Computed values

compound  space group  system  theory  remark  calculated energy gap [eV]  observed
HfS2Se2Zr  Cm  +2.25% [001] uniaxial strain  GW (G0W0 from PBE)  -  1.21  -
In2Sb2PAs3  Pmm2  -  DFT (PBEsol)  -  0.00  -
Bi2GeSb2Se7  P3m1  ε_biax = -0.5% in the (0001) plane  rVV10  doubtful: the gap is so narrow that the bands may be crossed or inverted  0.11  -
WNbS3Se  Cm  -  PBE+D3(BJ)  -  0.00  -
Ge4Si3Sn  Amm2  ε_biax = -1% in the (010) plane  DFT (PBE)  -  0.00  -
BaHfH6  R-3m  -  optB88-vdW  -  0.00  -
Al7Cu  C2/m  -  DFT-LDA  -  0.00  -
CdTe2Zn  P3m1  -  HSEsol  -  1.54  -
BaHfO6SrZr  F-43m  -  DFT (PBEsol)  -  3.37  -
As2NaSn2  R-3m  -  LAK  -  0.00  band gap 0 eV (metallic, no gap)
CdS  P63/mmc  -  AM05  -  0.66  CdS (phase not stated): band gap 2.4 eV (bulk crystal)
AlInN2  P-6m2  at p = 16 GPa  HSE06@PBE  -  2.08  Al0.5In0.5N (alloy, wurtzite, P63mc): optical gap 2.56 eV (film, sputtered on sapphire, degenerate n-type 10^20-10^21 cm-3, Burstein-Moss shifted)
LuNbO4  P-4m2  -  DFT (PBE)  -  1.39  -
CdMgS4Zn2  P3m1  ε_biax = +1% in the (0001) plane  HSE06 hybrid DFT  -  2.65  -
Ag2GeNiO4  Pmm2  ε_biax = +2% in the (001) plane  vdW-DF2  -  0.00  -
Al3AsP2  P3m1  -  revPBE  -  1.50  -
Ba3AlAs3  Cmce  +1.5% shear strain between [010] and [001]  HSE06@PBE  -  1.28  -
ScInN2  Pm  -  DFT (PBEsol)  -  1.42  -
CSi2  P-3m1  -  SCAN  -  0.00  -
AsBrCaTi  Pmm2  -  HSEsol  -  0.00  -
HfO6Pb2Ti  P4mm  -  B3LYP  -  4.10  -
CdS2Zn  Ima2  ε_biax = -1.5% in the (100) plane  HSE06@PBE  -  2.41  -
AsBaFZn  P4/nmm  -  HSE06@PBE  -  0.91  -
RuSi2  Fm-3m  -  LDA+SOC  -  0.00  -
AlMo2W  P2/m  ε_biax = +1.6% in the (100) plane  WC  -  0.00  -
Hf3S8Sn  P-3m1  -  HSE06@PBE  -  1.75  -
paraelectric LiNbO3  R-3c  ε_biax = -3% in the (0001) plane  HSE06@PBE  -  4.66  unstrained LiNbO3 (trigonal, R3c): band gap 4.0 eV
Ta2Re2SeTe7  P3m1  at 1.5 GPa  r2SCAN meta-GGA  -  0.00  -
AlGa2P3  I-4m2  using the Ga2AlAs3 cell parameters  HSE06@PBE  -  2.00  -
Au8O3S  P-42m  ε_biax = -1.6% in the (001) plane  DFT-LDA  -  0.31  -
In2S3  R-3m  uniaxial strain ∥ [1-100]: +2%, transverse dimensions constant  HSE06@PBE  -  1.19  unstrained In2S3 (I41/amd): band gap 2.12 eV (powder, optical characterisation)
GeS3SeSn  P1  -1.5% [001] uniaxial strain  r2SCANh  -  2.81  -